monoclinic Rb₃Ni₂Cl₈ (C2) | r2SCAN+U+rVV10 | V/N 28.6 Å³ per atom
orthorhombic Sc₂Zr₃Zn₃ (Immm) | r2SCAN meta-GGA | V/N 19.7 Å³ per atom
tetragonal Y₂Pt₃GaAl₄ (P4̄m2) | r2SCAN meta-GGA | V/N 18.4 Å³ per atom
orthorhombic Eu₂Ta₂O₇ (Cmcm) | r2SCAN meta-GGA | V/N 13.8 Å³ per atom; vs experiment: volume 13.88 Å³/atom (diffraction)
tetragonal La₂HAsO (I4̄m2) | r2SCAN meta-GGA | V/N 19.5 Å³ per atom
monoclinic YMg₉Ag₃ (C2/m) | r2SCAN meta-GGA | V/N 21.2 Å³ per atom
K4CaCl6 (R-3c) | r2SCAN+rVV10 | V/N 28.8 Å³ per atom
trigonal RbAgGa₂Cl₈ (P3̄) | r2SCAN+rVV10 | V/N 26.4 Å³ per atom